Calculated properties

* YFeSi$_{2}$ in P2$_{1}$/m: r²SCAN field gradient Vzz (Y) 2.55 ×10²¹ V/m², field gradient's asymmetry (Y) 0.40, field gradient Vzz (Fe) 3.71 ×10²¹ V/m², field gradient's asymmetry (Fe) 0.86
* MgS in Pm$\bar{3}$n: r²SCAN r2SCAN gap without the coupling 3.58 eV
* Ba$_{3}$Mg$_{3}$In$_{8}$ in Immm: r²SCAN mean Bader charge (Ba) 1.16 e, mean Bader charge (Mg) 0.97 e, mean Bader charge (In) -0.80 e
* Ca$_{5}$(PO$_{4}$)$_{3}$Cl in P6$_{3}$/m: r²SCAN volume 13 Å³/atom [experimental value: volume 12.80 Å³/atom (diffraction)]
* double perovskite NaCa$_{2}$IO$_{6}$: r²SCAN electron effective mass 0.76 m_e
* SrAg3In4 in P4/mmm: r²SCAN states at the Fermi level 0.40 per eV per atom
* Sc$_{2}$AgAl$_{3}$ in P$\bar{6}$m2: r²SCAN states at the Fermi level per eV per atom of its element (Sc 3d) 1.05, states at the Fermi level per eV per atom of its element (Ag 4d) 0.092, states at the Fermi level per eV per atom of its element (Al 3p) 0.30
* CaGaBi$_{2}$ in P4/mmm: r2SCAN+rVV10 volume 27 Å³/atom
* PtVSe4 in Cm: r2SCAN+rVV10 shear modulus 22.0 GPa, Young's modulus 56.0 GPa, Poisson ratio 0.27, density 7.22 g/cm³, hydrostatic bulk modulus 34.0 GPa, universal anisotropy index 4.3
* Zr$_{13}$Fe$_{2}$ in P$\bar{1}$: r²SCAN nearest neighbours (Zr–Fe) 2.63 Å, nearest neighbours (Zr–Zr) 2.92 Å
* Ba2InAlO5 in Imma: r²SCAN shear modulus 60.0 GPa, Young's modulus 153 GPa, Poisson ratio 0.28, density 5.98 g/cm³, hydrostatic bulk modulus 112 GPa, universal anisotropy index 0.19
* NiAlCrO$_{4}$ in P4$_{1}$22: r2SCAN+U mean Bader basin volume (Ni) 8.3 Å³, mean Bader basin volume (Al) 3.7 Å³, mean Bader basin volume (Cr) 7.4 Å³, mean Bader basin volume (O) 12.2 Å³
* SrPtSb2 in Cmcm: r2SCAN+rVV10 formation energy -0.8 eV/atom
* PtCu$_{15}$Zn$_{4}$ in P4/mmm: r²SCAN colour CIELAB (L*) 87, colour CIELAB (a*) 1, colour CIELAB (b*) 11, colour CIELAB (C*) 11
* Ca$_{8}$Zn$_{2}$Al in Immm: r²SCAN quadrupole coupling size (Al) 2.13 MHz, highest NQR line (Al) 0.619 MHz
* Hf$_{4}$Ti$_{2}$C$_{3}$S$_{3}$ in C2/c: r²SCAN resistivity times mean free path along worst axis 63.2 ×10⁻¹⁶ Ω m²
* BaIn$_{2}$GaGe in Imm2: r²SCAN states at the Fermi level 0.22 per eV per atom
* Nb$_{2}$Co$_{4}$Zn$_{3}$ in C2/m: r²SCAN elastic constant (C46) -37.1 GPa
* Ti$_{4}$InN in Cmcm: r²SCAN states at the Fermi level 0.60 per eV per atom
* ordered Mg$_{0.5}$Zn$_{0.5}$Se in I$\bar{4}$2d: r2SCAN+rVV10 distance to the next valence band 0.00 eV
* Sc$_{3}$ZnIn$_{2}$ in P4/mmm: r²SCAN largest spin moment within a sphere 0.35 μB
* Fe$_{7}$Co in Cmmm: r²SCAN density 8.05 g/cm³
* BaIn$_{3}$Ga in Cmcm: r²SCAN formation energy -0.5 eV/atom
* Hf$_{3}$C$_{2}$O in C2/m: r²SCAN interband ε2 (0.5 eV) 48, interband ε2 (0.75 eV) 31, interband ε2 (1 eV) 34, interband ε2 (1.25 eV) 25, interband ε2 (1.5 eV) 12, interband ε2 (2 eV) 7.4